DFT results

HSEsol gives ilmenite magnesium titanate a calculated bandgap energy of 5.26 eV. Measurements on it find a band gap of 3.7 eV (geikielite). MACE-MPA-0+D3(BJ) (machine-learned potential) predicts that tetragonal Y5Sc3In4N12 (I-4m2, tetragonal) has a formation energy of -1.22 eV/atom. SCAN predicts that a neutral Al_Ge center in hexagonal SrAlGe (P-6m2, hexagonal) (24-atom host supercell) has a DOS near EF (about ±0.4 eV) of 0.357 states/eV per atom. PBE0@PBE predicts that a free-standing 2D crystal of trigonal MoSSe (P-3m1, trigonal) (3L) (remark: doubtful) has an electron affinity of 4.01 eV. r²SCAN+D3(BJ) gives a neutral P_N center (site 1 of 3) in monoclinic TaNb3PN3 (Pm, monoclinic) (32-atom simulation cell, with respect to the elemental phases) (remark: doubtful: it includes the strain energy of another functional's geometry) a formation energy E_f of 1.03 eV. DFT (LDA) gives the (11-20) surface of ZrSiC2 (R3m) (8.2 Å film) an ionization potential of 3.99 eV. AM05 predicts that a neutral H interstitial in Sn2S3Te (R-3m) (24-atom cell, from the pure elements) (remark: doubtful: it includes the strain energy of another functional's geometry) has a formation energy E_f of 0.21 eV. DFT (r2SCAN) predicts that a neutral B interstitial in Nb3C2I (P-3m1) (24-atom cell, from the pure elements) (remark: doubtful: it includes the strain energy of another functional's geometry) has a formation energy E_f of 2.45 eV. DFT-PBEsol predicts that monoclinic zirconium dioxide (P21/c, monoclinic) has a calculated bandgap energy of 3.60 eV. Measurements on it find a band gap of 5.5 eV. HSE06@PBE predicts that the (1 0 0) surface of alpha-cristobalite silica (P43212, tetragonal) (5.0 Å thick) has an ionization potential of 9.92 eV. As measured, SiO2 (amorphous) has an ionisation energy of 9.4 eV. rVV10 gives L10 CoPt (P4/mmm, tetragonal) (remark: doubtful: it includes the strain energy of another functional's geometry) a formation energy of -0.05 eV/atom. LAK predicts that the (10-10) surface of wurtzite indium antimonide (P63mc, hexagonal) (4.0 Å thick) has an electron affinity of 3.58 eV. Measurements on InSb (F-43m) find an electron affinity of 4.59 eV. DFT-PBEsol predicts that Cd2Mg2S3Te (Pm) has a directional harmonic mean hole mass ⟨1/mh*⟩⁻¹ of 0.453 m_e, an arithmetic mean of the Voigt and Reuss shear moduli of 15.48 GPa, an E_Hill of 42.25 GPa, a maximum zone-centre vibrational frequency of the computational cell of 363.9 1/cm, a ν_VRH of 0.364 and a polycrystalline longitudinal elastic wave velocity vl of 4.265 km/s. PBE+D3 predicts that the (11-20) surface of rhombohedral IGZO (R3m, rhombohedral) (5.0 Å thick) has a calculated smallest valence-to-conduction band gap at the same k-point of 1.185 eV. When bulk InGaZnO4 (R-3m) is measured, the band gap is 3.27 eV (powder, optical gap). DFT-PBEsol predicts that the (0 1 0) surface of orthorhombic TiGeO4 (Cmmm, orthorhombic) (12.9 Å thick) has an electron affinity of 6.46 eV. PBE+rVV10L predicts that a N_O center (site 5 of 7) in triclinic Na2Mn3O7 (P-1, triclinic) (sublattice concentration 1/14) (remark: doubtful: it includes the strain energy of another functional's geometry) has a substitutional energy of 3.75 eV.